Calculated properties

Q: What does TPSS give for ordered Sn0.5Ge0.5 [P6_3/mmc] (remark: doubtful: it relaxed to a cell whose proportions differ from the given one's by over 8%)?
A: The E_f is 0.1 eV atom⁻¹.

Task: estimate the RPBE result for Sc2Mn2N3Cl3 [P-6m2] (remark: doubtful: it includes the strain energy of another functional's geometry).
Answer: E_f -0.9 eV atom⁻¹

Q: What does DFT-r2SCAN give for InBSb2 [R3m]?
A: The E_f is 0.4 eV atom⁻¹.

Q: What does DFT-PBEsol give for GeSiC [P3m1]?
A: The E_f is 0.4 eV atom⁻¹.

Q: What does PBE+U give for Ba2Mn2NiF10 [C2/m]?
A: The E_f is -3.3 eV atom⁻¹.

Q: What does PET-OMat-S (machine-learned potential) give for NbWGe2Si2 [Amm2]?
A: The E_f is -0.2 eV atom⁻¹.

Q: What does PET-OMat-S (machine-learned potential) give for Mo2CrN3 [Cmc2_1]?
A: The E_f is -0.5 eV atom⁻¹.

Task: estimate the DFT (LDA) result for κ-Co3AlC (remark: doubtful: it includes the strain energy of another functional's geometry).
Answer: E_f -0.3 eV atom⁻¹

Task: estimate the DFT-PBEsol result for Hf2Nb3N5 [R-3m].
Answer: E_f -1.5 eV atom⁻¹

Task: estimate the DFT-PBE result for NbSi3C4 [P3m1].
Answer: E_f -0.1 eV atom⁻¹

Task: estimate the DFT-PBEsol result for CsInNb2O7 [P4/mmm].
Answer: E_f -2.2 eV atom⁻¹

Q: What does DFT-r2SCAN give for InSn [Pm-3m] (remark: doubtful: it includes the strain energy of another functional's geometry)?
A: The E_f is 0.1 eV atom⁻¹.

Task: estimate the MACE-MPA-0 (machine-learned potential) result for MnAuNiGe [F-43m].
Answer: E_f 0.0 eV atom⁻¹

Q: What does DFT-PBEsol give for Cu2NI [C2]?
A: The E_f is 0.3 eV atom⁻¹.

Task: estimate the DFT-PBE result for PdNi3Ge2Si2 [Pm].
Answer: E_f -0.4 eV atom⁻¹

Q: What does PBE+U give for RbNiPbF7 [Cmcm]?
A: The E_f is -2.5 eV atom⁻¹.

Q: What does DFT-PBE give for SrCd3O4 [R-3m]?
A: The E_f is -1.7 eV atom⁻¹.

Task: estimate the PBE+D3(BJ) result for ordered VMoS2.5Se1.5 [P3m1].
Answer: E_f -0.9 eV atom⁻¹

Q: What does DFT-PBEsol give for Hf3Si3N8 [C2]?
A: The E_f is -1.3 eV atom⁻¹.

Q: What does PET-OMat-S (machine-learned potential) give for TiMoCo4 [F-43m]?
A: The E_f is -0.1 eV atom⁻¹.

Task: estimate the DFT-PBEsol result for PbSi11 [P3m1].
Answer: E_f 0.1 eV atom⁻¹

Task: estimate the DFT (LDA) result for La2RuAlO6 [P4/mmm] (remark: doubtful: it includes the strain energy of another functional's geometry).
Answer: E_f -3.1 eV atom⁻¹

Experimentally, GaSb (F-43m) has a formation enthalpy of -41.9 kJ/mol.
Task: estimate the DFT-PBE result for 2H-GaSb.
Answer: E_f -0.2 eV atom⁻¹

Task: estimate the DFT-PBE result for CuInBi [I4mm] (remark: doubtful: it includes the strain energy of another functional's geometry).
Answer: E_f 0.2 eV atom⁻¹

Q: What does SCAN give for PbTiO4 [Cmmm]?
A: The E_f is -2.1 eV atom⁻¹.

Q: What does r²SCAN+rVV10 give for BiSbSe3 [C2/m] (remark: doubtful: it includes the strain energy of another functional's geometry)?
A: The E_f is -0.3 eV atom⁻¹.

Q: What does rev-vdW-DF2 give for Sn3NiTe4 [R3m]?
A: The E_f is -0.1 eV atom⁻¹.

Task: estimate the DFT-r2SCAN result for Fe3SO6 [R3].
Answer: E_f -1.2 eV atom⁻¹

Experimentally, MoO3 (Pnma) has a formation enthalpy of -744.6 kJ/mol (298 K).
Q: What does rVV10 give for MoO3 [Cmcm]?
A: The E_f is -2.1 eV atom⁻¹.

Q: What does DFT-PBE give for Cd2TiMnO6 [P4/mmm]?
A: The E_f is -1.7 eV atom⁻¹.

Task: estimate the MACE-MPA-0+D3(BJ) (machine-learned potential) result for YScInN3 [Imm2].
Answer: E_f -1.3 eV atom⁻¹

Q: What does PBE+U give for Li3Mn3O4F4 [C2/m]?
A: The E_f is -2.6 eV atom⁻¹.